formula, symmetry, case, observed, theory, remark, calculated band gap [eV]
tetragonal ScMn4P2 (scandium manganese phosphide), No. 136, "(100) facet, film thickness 13.5 Å", -, r2SCAN-L, doubtful, 0.00
monoclinic niobium disulfide, No. 8, -, "NbS2 (2H, P63/mmc): band gap 0 eV (a metal, no gap)", HSE06+D3(BJ), -, 0.00
monoclinic AgBrCl, No. 8, -, -, HSE06+D3(BJ), -, 0.00
orthorhombic BiSr4SbO, No. 63, -, -, M06-SX, -, 1.49
monoclinic Mn-Fe-Ni compound MnFe3Ni6, No. 11, -, -, GGA-PBEsol, -, 0.00
monoclinic La2YGa3N6 (lanthanum yttrium gallium nitride), No. 5, -, -, RS-DDH, -, 3.73
Fe2Si3Ge5As3P5, P1, -, -, HLE16, -, 0.68
rhombohedral BeNaKGeCl6, No. 146, -, -, GW (G0W0@PBE), -, 6.23
(110)-oriented tetragonal Ca-La-Au compound CaLa4Au5 surface, No. 123, film thickness 10.4 Å, -, r²SCAN, -, 0.00
(010)-oriented orthorhombic Hg3SeTe2 surface, No. 44, film thickness 13.6 Å, -, vdW-DF2, doubtful: the gap is so narrow that the bands may be crossed or inverted, 0.06
MgCdSe2, Cm, "(010) surface, 4.3 Å film", -, DFT-LDA, -, 2.60
monoclinic ZnCa2NSb, No. 11, -, -, HSE, -, 0.87
tetragonal ZrPbO4 (zirconium lead oxide), No. 88, -, -, SOGGA, -, 1.73
MgRh4ZnGa2, P4/mmm, -, -, GGA-PBEsol, -, 0.00
Zr5Al3, I4/mcm, "(101) surface, 9.6 Å film", -, GGA-PBEsol, -, 0.00
tetragonal NaK3OBr2, No. 107, -, -, rSCAN, -, 1.46
Rh-Ag-Sn compound Rh2AgSn2, -, "thin (100)-oriented layer, ≈11-Å-thick layer, indices in the ordered crystal's lattice basis", -, DFT-LDA, -, 0.00
tetragonal Hf4CuP (hafnium copper phosphide), No. 124, "(101) facet, film thickness 8.1 Å", -, optB86b-vdW, -, 0.00
SiTeS, C2, -, -, DFT-LDA, -, 0.59
monoclinic LiSeAsS, No. 8, -, -, HSEsol, -, 0.67
(100)-oriented tetragonal La-Ti-Ga compound LaTi2Ga4 surface, No. 139, film thickness 3.4 Å, -, HISS, -, 0.00
monoclinic palladium selenite, No. 11, -, "PdSeO3 (P21/m): optical gap 2.71 eV (nanostructure, 2 layers, UV-vis absorption)", M06-SX, -, 3.63
tetragonal TaVO5 (tantalum vanadium oxide), No. 85, -, -, HSE, -, 3.26
monoclinic Ag-Au-Sn compound Ag2Au2Sn, No. 8, -, -, HSE, -, 0.00